DFT results

high-temperature V3O5 in C2/c, -3% biaxial strain in the (001) plane
functional: PBEsol
longest O–neighbour distance in the first coordination sphere: 2.070 angstrom
lattice strain perpendicular to the (001) planes: 2.845 %

Cu3In in P-3m1, at 6 GPa
functional: LDA
Fermi velocity averaged over the Fermi surface: 8.585 10⁵ m/s

HfNbSi4 in Amm2, #38
functional: PBEsol
formation enthalpy: -0.6 eV/atom

fcc copper
functional: PBE+D3(BJ)
polycrystalline transverse sound velocity: 2.578 km/s
Debye temperature from elastic constants: 383.4 K
measured: transverse speed of sound = 2.25 km/s (torsion wave in bar), Debye temperature = 315 K (3-layer polytype, calorimetric, Debye curve matched to heat capacity at half of 3R)

ordered KCl0.75Br0.25 in R-3m, #166, +3% biaxial strain in (0001), no Poisson relaxation
functional: PBEsol
mean distance to the closest neighbouring atom: 3.211 angstrom
distance from potassium to the closest atom in its first coordination shell: 3.198 angstrom
longest K–neighbour distance in the first coordination sphere: 3.300 angstrom

CdSnSi2O7 in C2, -1.5% biaxial strain in the (001) plane
functional: PBE0@PBE
computed energy gap: 5.2 eV

C54 titanium disilicide in Fddd, #70
functional: r2SCAN
a-axis lattice constant: 4.779 angstrom
unit-cell edge length b: 8.223 angstrom
unit-cell edge length c: 8.535 angstrom
density ρ: 4.121 g cm⁻³
mean distance to the closest neighbouring atom: 2.530 angstrom
measured: a = 4.8, b = 8.27, c = 8.55 Å (quoted from Rosenkranz and Frommeyer, on the paper's own axes), density = 4 g/cm³ (300 K)

NbSi2C2Sn in P3m1
functional: PET-OMAD-S (machine-learned potential)
lowest optical phonon frequency at Γ (imaginary shown as negative): 34.90 cm⁻¹